Simulation summary

1. GaAlN2 (R3m): LDA electron effective mass 0.23 m_e
2. cubic NiMoWNb (No. 216): MACE-MPA-0 (machine-learned potential) V/N 15.2 Å^3/atom
3. B2AsSb (R3m), +3% uniaxial strain along [0001]: PBE0@PBE computed band-gap energy 1.75 eV
4. cubic zinc telluride (ZnTe) (No. 216), -1.5% biaxial strain parallel to (001): r2SCAN V/N 27.9 Å^3/atom; vs expt.: unstrained ZnTe (F-43m): volume 28.22 Å³/atom (diffraction)
5. akimotoite (magnesium metasilicate) (No. 148), at p = 9 GPa: PBEsol dilatation ΔV/V -4.022 %
6. cubic aluminium (Al) (No. 225), at p = 5 GPa: PBE density of states N(E) averaged over approximately E_F ± 0.2 eV 0.372 states/eV per atom, avg. Fermi velocity v_F 14.80 10⁵ m/s, G_VRH 42.44 GPa, Hill-averaged Young's modulus 111.6 GPa, stiffness matrix element C11 147.9 GPa, stiffness matrix element C12 77.06 GPa; vs expt.: Al (Fm-3m) at ambient pressure: shear modulus 26.1 GPa, C11 108.2 GPa (single crystal, 293 K, isothermal), C12 60.41 GPa (single crystal, 300 K); Al (fcc, Fm-3m) at ambient pressure: Young's modulus 70 GPa
7. B2 AuZn (Pm-3m), +1.6% biaxial strain in the (001) plane, other dimensions held: PBEsol basal-plane ρλ 8.289 10⁻¹⁶ Ω m², out-of-plane (c-axis) ρλ product 8.210 10⁻¹⁶ Ω m², strain energy 6.264 meV per atom, ⟨σ_∥⟩ (tension positive) 4.138 GPa
8. tetragonal AlHf2 (No. 140): PBEsol out-of-plane (c-axis) ρλ product 8.668 10⁻¹⁶ Ω m²
9. cubic IrCu3 (No. 221): r2SCAN density of states N(E) averaged over approximately E_F ± 0.4 eV 0.657 states/eV per atom
10. KNa2CuO2 (I4mm), at 4 GPa: PBEsol (remark: doubtful) hole effective mass m_h* harmonically averaged over directions 2.366 m_e
11. trigonal ZrSiC2 (No. 156): PBE hole effective mass m_h* harmonically averaged over directions 0.362 m_e
12. tetragonal NbTi2CN2 (No. 107), at the lattice parameters of Zr2NbCN2: PBE computed band-gap energy 0.00 eV
13. BN (P-6m2), at 1.5 GPa: LDA computed lowest direct band-gap energy E_dir 4.240 eV; vs expt.: BN (hexagonal (layered), P63/mmc): smallest direct gap 6.42 eV (film, 300 K, photocurrent excitation spectroscopy)
14. Ti2RuAl5 (P4/mmm): PBEsol stiffness matrix element C33 177.5 GPa, stiffness matrix element C44 84.96 GPa, ν_VRH 0.284, longitudinal wave speed c_L in a polycrystal 6.859 km s⁻¹, polycrystalline transverse sound velocity 3.767 km s⁻¹, Debye temperature Θ_D from the average sound velocity 505.7 K
15. rutile MgF2 (P42/mnm): GLLB-SC hole effective mass m_h* harmonically averaged over directions 2.520 m_e
16. rock-salt magnesium sulphide (No. 225): PBE incompressibility 74 GPa; vs expt.: bulk modulus 78.9 GPa